Calculated properties

ordered In0.5Ga0.25Al0.25Sb (Pmm2) by DFT (LDA) → formation enthalpy -0.12 eV/atom
ScAgCuMg (F-43m) by DFT (PBEsol) → elastic tensor component C44 50.29 GPa, ν (Hill average) 0.323, polycrystalline P-wave velocity 4.750 km s⁻¹, transverse sound velocity v_t of the polycrystalline aggregate 2.430 km s⁻¹, Debye temperature (elastic) 314.4 K
ZrTiRuN3 (P312) by DFT (PBEsol) → formation enthalpy -1.07 eV/atom
MgAg2In (Fm-3m) by LDA (VWN) → D(E) averaged from about 0.2 eV below to about 0.2 eV above E_F 0.212 states/eV per atom, mean carrier speed at the Fermi energy 13.90 10⁵ m/s
BaWF6 (Fm-3m) by rSCAN → formation enthalpy -3.07 eV/atom
Mg5ZnSe (P4/mmm) by DFT (PBEsol) → incompressibility 40 GPa
GaB4As3PSb (P1) by hybrid DFT (HSE06) → computed VBM–CBM gap 1.52 eV
TaNb2Hg6In3 (Cmmm), on the lattice of TaNb2Au6In3 by HISS → D(E) averaged from about 0.4 eV below to about 0.4 eV above E_F 0.464 states/eV per atom
ordered Ba0.5Ca0.5AuAs0.5P0.5 (C2/m) by DFT (r2SCAN) → formation enthalpy -1.04 eV/atom
TaPt2 (Cmcm) by DFT (r2SCAN) → D(E) averaged from about 0.2 eV below to about 0.2 eV above E_F 0.357 states/eV per atom
Pb3Cd2SeTe4 (R-3m) by PBEsol0 → computed VBM–CBM gap 0.91 eV
BaZn2GeAs (I4mm) by hybrid DFT (HSE06) → D(E) averaged from about 0.2 eV below to about 0.2 eV above E_F 0.351 states/eV per atom
ScPt2In (P4/mmm) by hybrid DFT (HSE06) → computed VBM–CBM gap 0.00 eV
PbS2 (I4/mcm), on the lattice of PbSe2 by hybrid DFT (HSE06) → computed minimum direct band gap 1.258 eV
NaMgBN2 (I-4m2), -1.5% uniaxial strain along [001] by DFT (LDA) → ⟨ε_∞⟩ 3.086, orientationally averaged refractive index in the long-wavelength limit 1.757, signed birefringence (n_ε − n_ω) 0.231
TiRhAs (F-43m) by DFT (PBEsol) → formation enthalpy -0.91 eV/atom
Ba2GaNbO6 (Fm-3m) by DFT (PBEsol) → static dielectric constant 31.2
ScSb2O4Cl (P4/mmm) by DFT (r2SCAN) → V/N 14.7 Å^3/atom
HfNi2Si2 (I4/mmm), at 10 GPa by hybrid DFT (HSE06) → computed VBM–CBM gap 0.00 eV
RbI (F-43m) by DFT (LDA) → computed minimum direct band gap 3.741 eV; vs measured: RbI (rocksalt, Fm-3m): band gap 6.1 eV
Mg5S2SeTe2 (R3m) by DFT (PBEsol) → lowest q = 0 optical phonon frequency ν_opt (minus sign if imaginary) 25.29 cm-1
Zr4CN (Cmmm), -1% biaxial strain in the (010) plane by HSEsol → V/N 15.9 Å^3/atom
GeSn2S2Se4 (P3m1) by hybrid DFT (HSE06) → computed VBM–CBM gap 0.67 eV
K2CaCdBiSb (I212121) by DFT (LDA) → V/N 32.8 Å^3/atom
CdGaAlSTe2Se (P1) by DFT (PBEsol) → polycrystalline P-wave velocity 3.481 km s⁻¹, transverse sound velocity v_t of the polycrystalline aggregate 1.954 km s⁻¹, Debye temperature (elastic) 213.9 K
ZrTaIr6 (P4/mmm) by DFT (PBEsol) → formation enthalpy -0.72 eV/atom
CoPd3 (I4/mmm) by hybrid DFT (HSE06) (remark: without LO-TO splitting) → top zone-centre optical mode 206 cm-1
Ca2AuO2Br (R-3m) by vdW-DF3-opt2 → incompressibility 63 GPa
ordered Ta2.5Nb0.5C2 (P4/m), at 6 GPa by DFT (r2SCAN) → V/N 11.8 Å^3/atom
Sr2AuP (R3m) by hybrid DFT (HSE06) → computed minimum direct band gap 1.054 eV
ordered AlP0.25As0.5Sb0.25 (P-42m) by PBEsol+D3 → computed VBM–CBM gap 0.55 eV
ordered Hf0.5Zr0.5GeO4 (I-4m2) by PET-MAD-S 1.6 (machine-learned potential) → V/N 11.7 Å^3/atom